DFT results

TiGe5 (C2/m, monoclinic); DFT-r2SCAN; formation enthalpy -0.14 eV atom⁻¹
Ti3Hf2C4 (C2/m, monoclinic); DFT-r2SCAN; cell volume per atom 12.3 Å3/atom
RuYSiO6 (P-31c, trigonal); DFT-r2SCAN; cell volume per atom 11.3 Å3/atom
AlMn2MgGe2 (P4/nmm, tetragonal); DFT-r2SCAN; modulus of rigidity 52 GPa; Young's modulus E 125 GPa
Tl2Te (P63/mmc, hexagonal); r2SCAN+rVV10; bulk elastic modulus 30 GPa
TiCrZnSe3S (Cmcm, orthorhombic); r2SCAN+rVV10; cell volume per atom 20.2 Å3/atom
La4Co5Ru (C2/m); DFT-PBEsol; formation enthalpy -0.09 eV atom⁻¹
Be7C2N2 (I4/mmm, tetragonal); DFT-r2SCAN; magnetization M 0.00 μB per atom
V4Nb2O9(11-1) surface (Cc, monoclinic); DFT-r2SCAN (remark: may be polar); γ_surf 1.51 J/m²
IrO3 (Cmcm, orthorhombic); r2SCAN+rVV10; formation enthalpy -0.49 eV atom⁻¹
ordered NiHf0.5Zr0.5S3 (R-3m, rhombohedral); r2SCAN+rVV10; cell volume per atom 20.0 Å3/atom
PdNa2Te2 (Cmc21, orthorhombic); r2SCAN+rVV10; formation enthalpy -0.78 eV atom⁻¹
MgTe (I-43m, cubic); an optimally tuned hybrid (PBE-based, with a spin-orbit correction); computed optimally tuned hybrid-functional separation between the lowest direct gap and the fundamental gap 0.17 eV
Sc2BiTe (Pbcm), (010) surface; DFT-r2SCAN; γ_surf 0.75 J/m²
PtY (Cmcm, orthorhombic); DFT-r2SCAN; modulus of rigidity 34 GPa; Young's modulus E 93 GPa
AlBiO3 (P212121, orthorhombic); DFT-r2SCAN; magnetization M 0.00 μB per atom
AuSbS3 (Pnma, orthorhombic); r2SCAN+rVV10; cell volume per atom 22.5 Å3/atom
Pd2LaO4 (I41/a, tetragonal); DFT-r2SCAN (remark: the magnetic order is undecided); max. atomic moment 0.13 μ_B; magnetization 0.06 T; absolute spin polarisation at the Fermi level 28 %; lowest energy among non-FM spin configurations, referenced to FM 4 meV per magnetic atom
FeCuS2 (I-42d, tetragonal); DFT-r2SCAN; cell volume per atom 18.0 Å3/atom [expt.: volume = 18.22 Å³/atom (diffraction)]
AgNiSr (Cmcm, orthorhombic); DFT-r2SCAN; cell volume per atom 22.9 Å3/atom
ScIBr (R3m, rhombohedral); r2SCAN+rVV10 (remark: the magnetic order is undecided); magnetization M 0.33 μB per atom
V2MoO5 (Cc); r2SCAN+U; ρ_calc 5.26 g/cm^3; energy above the lowest-energy combination of other phases 45 meV atom⁻¹
MgAuInS2 (P4/nmm); r2SCAN+rVV10; ρ_calc 6.93 g/cm^3; energy above the lowest-energy combination of other phases 147 meV atom⁻¹; cohesive energy Ec 3.72 eV atom⁻¹; total density of states (TDOS) at EF 0.26 per eV per atom
AlIrMn2(113) surface (P4/mmm, tetragonal); DFT-r2SCAN; vacuum work function 4.53 eV
BiAuW5 (I4/mmm, tetragonal); DFT-r2SCAN; ρ_calc 16.91 g/cm^3; energy above the lowest-energy combination of other phases 199 meV atom⁻¹; cohesive energy Ec 6.31 eV atom⁻¹; total density of states (TDOS) at EF 0.63 per eV per atom
AgTlK4S4 (I222, orthorhombic); an optimally tuned hybrid with spin-orbit coupling; computed Eg 3.20 eV
Mn5SiO12 (Cmmm, orthorhombic); r2SCAN+U; max. atomic moment 2.52 μ_B; magnetization 0.00 T; lowest energy among non-FM spin configurations, referenced to FM -31 meV per magnetic atom
W3RhScO12(01-12) surface (R-3, rhombohedral); DFT-r2SCAN; IP 7.21 eV
AlHfCo2 (Fm-3m, cubic), double counting: fixed, bands: r2scan, kelvin: 600; r2SCAN+DMFT at 600 K with a fixed double counting, paramagnetic; paramagnetic DMFT band gap 0.0 eV; DMFT long-time local moment along one axis in the paramagnetic state, maximum over sites 0.35 μ_B
SrBa6Br14(21-34) surface (R-3, rhombohedral); DFT-r2SCAN; γ_surf 0.27 J/m²
Ta2IrBa2TlO9 (P-3m1, trigonal); DFT-r2SCAN; ρ_calc 9.77 g/cm^3; energy above the lowest-energy combination of other phases 48 meV atom⁻¹; cohesive energy Ec 6.24 eV atom⁻¹
V2CN4 (Cmc21, orthorhombic), double counting: fixed, bands: r2scan, kelvin: 600; r2SCAN+DMFT at 600 K with a fixed double counting, paramagnetic; paramagnetic DMFT band gap 0.0 eV; DMFT long-time local moment along one axis in the paramagnetic state, maximum over sites 0.48 μ_B; largest DMFT instantaneous local moment m_inst along the spin quantisation axis 1.68 μ_B